First-principles data

alpha-PbO2-type O2Ti, neutral O-site vacancy, 24 atoms/cell by DFT (r2SCAN) -> calculated largest energy gap near the Fermi level 2.541 eV, calculated E_LUMO − E_HOMO 0.368 eV [observed: O2Ti (Pbcn): band gap 3.18 eV (powder, nanostructure, valence-loss EELS and UV-VIS diffuse reflectance)]
YInAlN3 [P3m1] by PBE0+D3(BJ) -> calculated largest energy gap near the Fermi level 3.387 eV, calculated E_LUMO − E_HOMO 3.387 eV
Li3NbS4 [P-43m] by DFT-PBEsol -> calculated largest energy gap near the Fermi level 2.795 eV, calculated E_LUMO − E_HOMO 2.795 eV
tetragonal O2Zr, Ta dopant on a Zr site, substituted fraction x = 1/8 by DFT-PBEsol -> calculated largest energy gap near the Fermi level 3.862 eV, calculated E_LUMO − E_HOMO 0.000 eV [observed: undoped O2Zr (tetragonal, P42/nmc): band gap 5.8 eV]
Au2O4Sr [I41/a], Ba dopant on a Sr site, substituted fraction x = 1/4 by HSE06@PBE -> calculated largest energy gap near the Fermi level 3.076 eV, calculated E_LUMO − E_HOMO 3.076 eV
Ge2SiN4 [P21/m], neutral Si-on-Ge antisite (site 1 of 2), 28-atom cell by PBE0@PBE -> calculated largest energy gap near the Fermi level 5.239 eV, calculated E_LUMO − E_HOMO 5.239 eV
Ba2LaNbO6 [C2/m], neutral O-site vacancy (4-fold site), 40 atoms/cell by HSE03 -> calculated largest energy gap near the Fermi level 3.207 eV, calculated E_LUMO − E_HOMO 0.000 eV
BaO3Ti [Pm], neutral Ba-site vacancy, (001)-oriented, in-plane biaxial strain of -1%, supercell size 30 atoms by WC (remark: doubtful: the moment doesn't fit the electron count, so bands are partly filled on this k-mesh) -> calculated largest energy gap near the Fermi level 1.887 eV, calculated E_LUMO − E_HOMO 0.000 eV [observed: undoped BaO3Ti (P4mm): band gap 3.2 eV]
Rb3CsCl3I [Pm-3m], Se substituting for I, 1 in 4 by HSE03 -> calculated largest energy gap near the Fermi level 3.149 eV, calculated E_LUMO − E_HOMO 1.269 eV, total spin moment ms of the cell 1 μ_B, maximum site-projected spin moment 0.514 μ_B
CdO4SnZn [Imma], neutral Cd-on-Sn antisite defect, 28 atoms/cell by DFT-PBE -> calculated largest energy gap near the Fermi level 0.672 eV, calculated E_LUMO − E_HOMO 0.000 eV
Al2LaO6Y [R32], Lu dopant on an Y site, substituted fraction x = 1/4 by HSE06@PBE -> calculated largest energy gap near the Fermi level 6.811 eV, calculated E_LUMO − E_HOMO 6.811 eV
AlGa2InO6 [R3] by DFT-PBE -> calculated largest energy gap near the Fermi level 2.415 eV, calculated E_LUMO − E_HOMO 2.415 eV
HfZrTi2Se8 [Pm], neutral Hf-on-Ti antisite (site 2 of 2), 24-atom cell by DFT-PBEsol -> calculated largest energy gap near the Fermi level 0.295 eV, calculated E_LUMO − E_HOMO 0.295 eV
ordered Mg0.5Zn0.5O [Cmmm], In dopant on a Zn site, +1.6% biaxial strain in the (001) plane ({001} in the parent tetragonal cell), 1/8 doping by PBE+rVV10L -> calculated largest energy gap near the Fermi level 1.583 eV, calculated E_LUMO − E_HOMO 0.000 eV [observed: Mg0.5Zn0.5O (alloy, P63mc): band gap 4.5 eV (film)]
HfO6PbSrTi [I-4], Ni dopant on a Ti site, substituted fraction x = 1/4 by PBE0 (remark: doubtful) -> calculated largest energy gap near the Fermi level 2.402 eV
Ba2LaO6Ta [R-3], neutral O-site vacancy, 30 atoms/cell by HSE06@PBE -> calculated largest energy gap near the Fermi level 3.597 eV, calculated E_LUMO − E_HOMO 1.019 eV
ordered Al1.5Ga0.5O3 [Cm], neutral Al-site vacancy (site 2 of 3), 30 atoms/cell by HSEsol -> calculated largest energy gap near the Fermi level 2.987 eV, calculated E_LUMO − E_HOMO 1.618 eV, total spin moment ms of the cell 3 μ_B, maximum site-projected spin moment 0.752 μ_B [observed: Al1.5Ga0.5O3 (alloy, R-3c): band gap 7.88 eV (film, XPS energy-loss onset)]
ordered Si0.5Ge0.25Sn0.25 [R3m], P dopant on a Si site (next to 1 Ge and 3 Sn), substituted fraction x = 1/14 by DFT (r2SCAN) -> calculated largest energy gap near the Fermi level 0.341 eV, calculated E_LUMO − E_HOMO 0.000 eV
LaNb2O8Y [C2] by PBE0@PBE -> calculated largest energy gap near the Fermi level 6.250 eV, calculated E_LUMO − E_HOMO 6.250 eV
SnSSe [P3m1], neutral O interstitial, 24-atom cell by HSE06@PBE -> calculated largest energy gap near the Fermi level 1.042 eV, calculated E_LUMO − E_HOMO 1.042 eV [observed: SnSSe (alloy, P-3m1): band gap 1.59 eV (nanostructure, diffuse reflectance)]
HfZrO4 [P21], N substituting for O (site 2 of 4), 6.25% N by PW91 -> calculated largest energy gap near the Fermi level 2.267 eV, calculated E_LUMO − E_HOMO 0.652 eV
InN3ScY [C2/m], Cd dopant on an In site (site 2 of 2), 25% Cd substitution by SCAN -> calculated largest energy gap near the Fermi level 1.647 eV, calculated E_LUMO − E_HOMO 0.000 eV
NbO5Ta [Pm], W dopant on a Nb site, substituted fraction x = 1/4 by DFT (LDA) -> calculated largest energy gap near the Fermi level 1.350 eV, calculated E_LUMO − E_HOMO 0.000 eV
β-Si3N4 [P63/m] by WC -> calculated largest energy gap near the Fermi level 4.090 eV, calculated E_LUMO − E_HOMO 4.090 eV [observed: Si3N4 (amorphous): band gap 5.0 eV (approximate value)]
Li5O5Sb [C2/m], neutral O-site vacancy (site 2 of 3), 33 atoms/cell by PW91 -> calculated largest energy gap near the Fermi level 1.231 eV, calculated E_LUMO − E_HOMO 1.231 eV
ordered Sn0.5Si0.5C [R3m], In dopant on a Si site, substituted fraction x = 1/7 by DFT-PBEsol -> calculated largest energy gap near the Fermi level 1.190 eV, calculated E_LUMO − E_HOMO 0.000 eV
AlLiS2 [P3m1], neutral Al-site vacancy, 36 atoms/cell by HSEsol -> calculated largest energy gap near the Fermi level 1.575 eV, calculated E_LUMO − E_HOMO 1.413 eV, total spin moment ms of the cell 1 μ_B, maximum site-projected spin moment 0.349 μ_B
BiISe [Pnma], Pb dopant on a Bi site, substituted fraction x = 1/8 by hybrid DFT (HSE06) -> calculated largest energy gap near the Fermi level 1.760 eV, calculated E_LUMO − E_HOMO 0.332 eV, total spin moment ms of the cell 0.997 μ_B, maximum site-projected spin moment 0.155 μ_B [observed: undoped BiISe (Pnma): band gap 1.3 eV (experimental value quoted from Springer Materials)]
1:2 ordered perovskite Ba3MgNb2O9 by hybrid DFT (HSE06) -> calculated largest energy gap near the Fermi level 4.234 eV, calculated E_LUMO − E_HOMO 4.234 eV
Mg3S2Te2Zn [Cmm2], neutral Te-site vacancy, 32 atoms/cell by HSE06@PBE -> calculated largest energy gap near the Fermi level 2.348 eV, calculated E_LUMO − E_HOMO 2.348 eV
I2SSb2Se [Pmn21], neutral Sb-on-I antisite defect (site 2 of 2), 24 atoms/cell by HSE06@PBE -> calculated largest energy gap near the Fermi level 0.986 eV, calculated E_LUMO − E_HOMO 0.986 eV
ordered Ge0.75Si0.25 [R-3m], biaxial ε∥ = +1% in (0001) ∥ {111}_cubic by DFT (r2SCAN) -> calculated largest energy gap near the Fermi level 0.427 eV, calculated E_LUMO − E_HOMO 0.427 eV